DFT-r2SCAN gives Na2PtC2 (space group No. 164) a crystallographic density D_x of 4.87 g/cm^3, a decomposition energy (negative if stable) of -6 meV/atom and a cohesive energy per atom of 4.75 eV/atom.

r²SCAN+U+rVV10 predicts that MnCl2F (space group No. 15) has a crystallographic density D_x of 3.06 g/cm^3 and a decomposition energy (negative if stable) of 18 meV/atom.

r²SCAN+rVV10 gives SrIBr (space group No. 14) a net spin moment of 0.00 μB/atom.

DFT-r2SCAN gives RbCuSb2Te4 (space group Cmcm) a calculated band gap of 0.14 eV.

the RPA on the volume (on PBEsol's orbitals) gives Na3BS3 (space group C2/c) a V_0 (RPA) of 20.40 Å³/atom. When Na3BS3 (C2/c) is measured, the volume is 20.90 Å³/atom (diffraction).

r²SCAN+U+rVV10 gives NaVMoCl6 (space group No. 149) a crystallographic density D_x of 2.91 g/cm^3 and a decomposition energy (negative if stable) of 35 meV/atom.

PBEsol+DMFT at 600 K predicts that RbCrCl3 (space group No. 127) (double counting: following, kelvin: 600) has a magnetic-ion share of the DOS at whichever edge of that gap has the smaller share of 81 %.

DFT-r2SCAN predicts that Hf2NbRe3 (space group No. 40) has an average volume per atom of 17.8 Å³/atom.

DFT-r2SCAN gives ZrIrB (space group Pmma) an average volume per atom of 13.5 Å³/atom.

DFT-PBE predicts that ScTi2Fe2Si3 (space group Cmcm) has an enthalpy of formation of -0.69 eV/atom.

DFT-r2SCAN gives Rb2NaPbF6 (space group No. 225) a net spin moment of 0.00 μB/atom.

DFT-r2SCAN gives Lu2O2S (space group No. 164) a calculated band gap of 3.48 eV. In experiments on it, the band gap is 4.48 eV (powder, diffuse reflectance).